First-principles data

1. BeCd₃S₄ (I4̄2m): DFT (r2SCAN) unit-cell edge length a 5.638 Å, length of lattice vector c 11.13 Å, mass per unit volume 4.455 g/cm³, average nearest-neighbor distance 2.289 Å
2. W₂TiSi₂C₅ (P3m1): PET-OMat-S (machine-learned potential) Voigt–Reuss–Hill shear modulus 55.89 GPa, Hill Young's modulus EH 153.2 GPa, elastic tensor component C11 300.5 GPa, elastic tensor component C12 131.8 GPa, elastic tensor component C13 132.4 GPa, elastic tensor component C33 391.8 GPa
3. Ni7Pd2 (P-31m): WC magnetization M 0.58 Bohr magnetons per atom
4. InAl₃BAs₅ (R3m): MACE-MPA-0 (machine-learned potential) formation energy per atom -0.16 eV per atom
5. SiO2 (Ia-3d), +0.75% biaxial strain in the (111) plane: DFT (PBEsol) mean atomic volume 17.5 Å3/atom; vs experimental value: unstrained SiO2 (P3221): volume 12.55 Å³/atom (diffraction)
6. CoPt₆In (P4/mmm): BEEF-vdW (remark: not the ground state) formation energy per atom -0.19 eV per atom
7. Li₂AlBSe₄ (I4̄): OFR2 mean atomic volume 20.2 Å3/atom
8. Ru4Pt (Immm): PET-OMat-S (machine-learned potential) (remark: without LO-TO splitting) top zone-centre optical mode 219 1/cm
9. HfMo₅ (Cmmm): hybrid DFT (HSE06) mean atomic volume 16.1 Å3/atom
10. SrMgZn₂In₂ (P3̄m1): r2SCAN+SOC formation energy per atom -0.30 eV per atom
11. Ta₃Cr₂Mo₄ (P3̄m1), +2.25% uniaxial strain along [1-100]: hybrid DFT (HSE06) calculated Eg 0.00 eV
12. SrTiN₂O₈ (C2/c), -3.6% biaxial strain in the (100) plane, other dimensions held: DFT (PBEsol) (remark: doubtful) effective mass of electrons 3.54 m_e